crystal, symmetry, case, theory, remark, result, expt.
SnSSe, P3m1, -, PBE+D3(BJ), -, volume per atom 24.0 Å3/atom, -
NaLaHf2O6, No. 38, relaxed from the Cm phase, DFT-PBEsol, -, calculated minimum direct energy gap 4.070 eV, -
Ti5NbN6, C2/m, "+3% biaxial strain in the (001) plane, other dimensions held", DFT-PBEsol, -, mean density of states in a window of roughly ±0.4 eV centred on E_F 0.451 states/eV per atom; E_strain 36.62 meV/atom; avg. in-plane stress (+ = tension) 19.01 GPa, -
Mg4ZrSnO8, P2/m, +3% biaxial strain in the (001) plane, DFT (r2SCAN), doubtful, harmonic average of the effective mass of holes over crystal directions 1.536 m_0, -
CsCuF2, No. 166, -, DFT (LDA), doubtful, harmonic average of the effective mass of holes over crystal directions 3.500 m_0, -
ordered Mg0.5Zn0.5Te, No. 160, -, DFT-PBEsol, -, effective mass of electrons 0.11 m_0, -
SnTiMoTe6, Cm, -0.5% biaxial strain in the (001) plane, rev-vdW-DF2, -, longest Sn–neighbour distance in the first coordination sphere 3.033 Å; out-of-plane strain normal to (001) 0.221 %, -
Pb2SiSe4, P21/c, -1.5% biaxial strain in the (001) plane, GFN1-xTB (tight binding), -, volume per atom 25.0 Å3/atom, unstrained Pb2SiSe4 (P21/c): volume 27.97 Å³/atom (diffraction)
GaAs, -, -, PBE+SOC, doubtful: the gap is so narrow that the bands may be crossed or inverted, calculated minimum direct energy gap 0.048 eV, "band gap 1.42 eV (300 K, bulk)"
MnCoAgSn, No. 216, "+1.6% strain along [111], no Poisson relaxation", DFT (LDA), -, net spin moment 0.98 μB per atom, -
ordered Ge0.375Si0.625, No. 160, constrained to the Sn3Si5 lattice, DFT-PBE, -, calculated bandgap 0.00 eV, -
LiSrGaP2, No. 119, under uniaxial strain of +2% in the [110] direction, DFT-PBEsol, without LO-TO splitting, highest phonon wavenumber at q = 0 (without LO–TO splitting) 448 cm^-1, -
InSbSeTe2, -, atomically thin sheet, PBE+D3(BJ), doubtful: it includes the strain energy of another functional's geometry, formation energy per atom -0.15 eV/atom, -
ordered PbSe0.125Te0.875, No. 12, under uniaxial strain of -0.8% in the [010] direction, GFN1-xTB (tight binding), -, volume per atom 29.5 Å3/atom, -
Sc3BPb, Pm-3m, -, DFT-PBEsol, -, volume per atom 19.9 Å3/atom, volume 19.75 Å³/atom (diffraction)
Zn4SSe2Te, No. 6, -, Stillinger-Weber (force field), without LO-TO splitting, highest phonon wavenumber at q = 0 (without LO–TO splitting) 426 cm^-1, -
TiSiO4, No. 216, -, PBE+U, doubtful, effective mass of electrons 5.00 m_0, -
Ba2MnFeO6, No. 123, -, PET-OMat-S (machine-learned potential), without LO-TO splitting, highest phonon wavenumber at q = 0 (without LO–TO splitting) 441 cm^-1, -
BiSbS3, -, atomically thin sheet, DFT-PBE, -, calculated minimum direct energy gap 1.252 eV, -
RuBiO3, No. 148, -, PBE+D3(BJ), -, volume per atom 14.7 Å3/atom, -
ordered PbS0.5Se0.5, No. 115, -, LAK, without LO-TO splitting, highest phonon wavenumber at q = 0 (without LO–TO splitting) 193 cm^-1, -
Al2O3, R3m, at 7.5 GPa, DFT-PBEsol, -, calculated minimum direct energy gap 4.334 eV, "Al2O3 (hR10, R-3c) at ambient pressure: band gap 8.7 eV (ceramic, >99% purity)"
EuSrO2, Pm, -, PET-OMat-S (machine-learned potential), -, volume per atom 17.0 Å3/atom, -
Pt2STe, -, "sheet, -0.5% uniaxial strain along a shortest lattice vector", DFT-PBEsol, -, calculated bandgap 0.00 eV, -